Simulation summary

Ca2Se2Te3Zn3 (#160) was studied in PBEsol+U, where its calculated Eg (direct) equals 0.617 eV. tetragonal BaTiO3 (P4mm) (+1.5% biaxial strain in the (001) plane, other dimensions held) was studied in GW (G0W0 from PBE), where its calculated Eg (direct) equals 3.797 eV. As measured, unstrained BaTiO3 (P4mm) has a smallest direct gap of 3.05 eV (298 K, optical absorption). Within PBE0, KS2Y (#166) is found to have a calculated Eg (direct) of 4.816 eV. AlGe2O6Ta (#123) was studied in revPBE, where its calculated Eg (direct) equals 1.441 eV. AlInN3Sc (#164) was studied in DFT-HSE06, where its calculated Eg (direct) equals 2.638 eV. Within DFT-HSE06, MgO (F-43m) is found to have a calculated Eg (direct) of 5.231 eV. Measurements on MgO (rock-salt, Fm-3m) find a band gap of 7.8 eV (approximate). CdO6Zn5 (#156) (under biaxial strain of -1.5% in the (0001) plane) was studied in HSE06@PBE, where its calculated Eg (direct) equals 1.688 eV. Within DFT-PBE, O3Sb2 (#43) (at the lattice parameters of Au2O3) (remark: doubtful) is found to have a calculated Eg (direct) of 1.017 eV. As measured, O3Sb2 (Pccn) has an optical gap of 3.32 eV (taking the transition as direct, at an unstated temperature, by diffuse reflectance, on a powder). Within DFT (LDA), LiZnSb (P63mc) (-1.2% uniaxial strain along [010]) is found to have a calculated Eg (direct) of 0.512 eV. AlIn5P6 (Cm) (on the lattice of AlGa5P6) was studied in HSE06@PBE, where its calculated Eg (direct) equals 2.412 eV. Within HSE06@PBE, ZrSSe (C2/m) (+1.5% uniaxial strain along [010], other dimensions held) is found to have a calculated Eg (direct) of 1.394 eV. O2Ti (#137) was studied in HSEsol, where its calculated Eg (direct) equals 3.913 eV. When O2Ti (anatase, I41/amd) is measured, the smallest direct gap is 3.5 eV. LaMgO4Y (#107) was studied in DFT-HSE06, where its calculated Eg (direct) equals 4.338 eV. Within DFT-PBE, Cs2TiCl4Br2 (Imm2) is found to have a calculated Eg (direct) of 1.702 eV. Within PBE0@PBE, GeO8Si2Zr (#156) is found to have a calculated Eg (direct) of 6.729 eV. A two-dimensional (2D) nanosheet of Br6Mg2Sn (in-plane strain: +1.6%, biaxial) was studied in DFT-PBEsol, where its calculated Eg (direct) equals 3.110 eV. cubic TeZn (under biaxial strain of -1% in the (001) plane) was studied in DFT-PBE, where its calculated Eg (direct) equals 1.088 eV. In experiments on unstrained TeZn (F-43m), the band gap is 2.26 eV (bulk). Within DFT-PBE, a two-dimensional (2D) nanosheet of Ga2In2Se3Te (in-plane strain: +0.75%, biaxial) is found to have a calculated Eg (direct) of 1.160 eV. CuAu-ordered AsGa2P (#115) was studied in GW (G0W0 from PBE), where its calculated Eg (direct) equals 1.306 eV. Measurements on GaP0.5As0.5 (alloy, F-43m) find a smallest direct gap of 2.04 eV (polycrystal, 1e+17 carriers per cm³, 300 K, electroreflectance). zinc-blende BP (under biaxial strain of +0.75% in the (001) plane) was studied in DFT-HSE06, where its calculated Eg (direct) equals 4.199 eV. In experiments on BP (F-43m), the smallest direct gap is 4.25 eV (film, photo- and electroreflectance). Within DFT-PBEsol, wurtzite ILi ((0001)-plane biaxial strain: +2.4%, cell clamped out of plane) is found to have a calculated Eg (direct) of 4.067 eV. Experimentally, ILi (P63mc) has an optical gap of 6.12 eV (film, exciton spectrum). Na2Ta4O11 (R-3c) was studied in DFT-HSE06, where its calculated Eg (direct) equals 5.100 eV. Experimentally, it has a smallest direct gap of 4.5 eV (powder, UV-vis diffuse reflectance). GaAl2PAs2 (P3m1) (+1% biaxial strain in the (0001) plane) was studied in PBE0@PBE, where its calculated Eg (direct) equals 2.795 eV. Within HSE06@PBE, Li6O6W (#148) is found to have a calculated Eg (direct) of 5.143 eV. Within RPBE, Al2Ga3InN6 (#8) (+1% uniaxial deformation along [010]) is found to have a calculated Eg (direct) of 1.993 eV. Within DFT-r2SCAN, pyrite-type MgTe2 (under biaxial strain of +3% in the (111) plane) is found to have a calculated Eg (direct) of 1.480 eV. Within DFT-HSE06, cubic RbPbI3 (Pm-3m) is found to have a calculated Eg (direct) of 1.994 eV. Within HSE06@PBE, C5Si3 (#215) ((001)-plane biaxial strain: -2.25%, cell clamped out of plane) is found to have a calculated Eg (direct) of 2.149 eV. Within B3LYP, Ge3Si2Sn (#156) (uniaxial strain ∥ [0001]: +1%, transverse dimensions constant) is found to have a calculated Eg (direct) of 1.079 eV. Within LAK, O6Pb3Te (#63) is found to have a calculated Eg (direct) of 1.256 eV. Within HSE06@PBE, SSeZn2 (#156) is found to have a calculated Eg (direct) of 2.620 eV. Within DFT-PBEsol, Al5As6In (#156) (under +2.4% shear between [1-100] and [11-20]) is found to have a calculated Eg (direct) of 0.931 eV.